DFT results

We ran GGA-PBE on B1 zirconium monocarbide and found that its volume is 13.0 Å³/atom. When it is measured, the volume is 12.98 Å³/atom (298 K, diffraction). When α-lithium metaaluminate [R-3m, rhombohedral] (uniaxially strained by -1.5% along [0001]) is calculated with GGA-PBEsol, the volume is 8.0 Å³/atom. Measurements on unstrained LiAlO2 (P41212) find a volume of 10.43 Å³/atom (345 K, diffraction). We ran PET-OMat-S (machine-learned potential) on PtSnO<sub>2</sub> [R-3m, rhombohedral] and found that its volume is 15.1 Å³/atom. When B2 TiRu [Pm-3m, cubic] (under 9 GPa) is calculated with PET-OMAD-S (machine-learned potential), the volume is 13.5 Å³/atom. Experiment gives TiRu (Pm-3m) at ambient pressure a volume of 14.42 Å³/atom (diffraction). We ran optB88-vdW on otavite (CdCO3) [R-3c] and found that its volume is 11.8 Å³/atom. When it is measured, the volume is 11.39 Å³/atom (diffraction). When GaBAs<sub>2</sub> [P-4m2, tetragonal] is calculated with DFT-LDA, the volume is 17.5 Å³/atom. We ran EAM (force field) on hcp elemental silver [P6<sub>3</sub>/mmc, hexagonal] and found that its volume is 17.2 Å³/atom. When it is measured, the volume is 17.81 Å³/atom (diffraction). We ran MACE-MPA-0 (machine-learned potential) on Al [Fm-3m] and found that its volume is 16.5 Å³/atom. When it is measured, the volume is 16.41 Å³/atom (diffraction). We ran GGA-PBEsol on rock-salt zirconium mononitride [Fm-3m, cubic] (-2% biaxial strain parallel to (001)) and found that its volume is 11.4 Å³/atom. In experiments on unstrained ZrN (Fm-3m), the volume is 11.99 Å³/atom (diffraction). When lead(II) hydride [P4<sub>2</sub>/mnm, tetragonal] is calculated with r²SCAN, the volume is 16.0 Å³/atom. We ran GGA-PBE on magnesium germanium nitride [R-3m, rhombohedral] and found that its volume is 9.8 Å³/atom. We ran GGA-PBEsol on MgGeSe3 [R-3] and found that its volume is 22.2 Å³/atom. We ran PET-OMAD-S (machine-learned potential) on beta-cristobalite silicon dioxide [I-42d, tetragonal] (-4.5% biaxial strain parallel to (110)) and found that its volume is 14.0 Å³/atom. Experiment gives unstrained SiO2 (P3121) a volume of 12.56 Å³/atom (diffraction). We ran GGA-PBEsol on TiSi<sub>3</sub>C<sub>4</sub> [P-4m2, tetragonal] and found that its volume is 11.0 Å³/atom. When L11 PtCu is calculated with r²SCAN, the volume is 13.6 Å³/atom. We ran GGA-PBE on MgCdSe<sub>2</sub> [R-3m, rhombohedral] and found that its volume is 22.8 Å³/atom. When Al<sub>3</sub>Ag [P4/mmm, tetragonal] is calculated with GGA-PBE, the volume is 16.8 Å³/atom. We ran DFT-LDA on AlMo [Cmmm, orthorhombic] and found that its volume is 14.7 Å³/atom. When C15 ScAl<sub>2</sub> [Fd-3m, cubic] is calculated with PET-OMAD-S (machine-learned potential), the volume is 17.8 Å³/atom. When Sc<sub>2</sub>AlN<sub>3</sub> [P-3m1, trigonal] is calculated with GGA-PBEsol, the volume is 10.2 Å³/atom. We ran BLYP on AlB<sub>2</sub>N<sub>2</sub>P [P3m1, trigonal] (-1% biaxial strain parallel to (0001)) and found that its volume is 9.9 Å³/atom. We ran GGA-PBE on TaNbC<sub>2</sub> [P4/mmm, tetragonal] and found that its volume is 11.3 Å³/atom. When RuIr [P4/mmm, tetragonal] is calculated with PET-OMAD-S (machine-learned potential), the volume is 13.7 Å³/atom. When KI [Fm-3m] is calculated with GGA-PBEsol, the volume is 42.6 Å³/atom. In experiments on it, the volume is 43.78 Å³/atom (diffraction).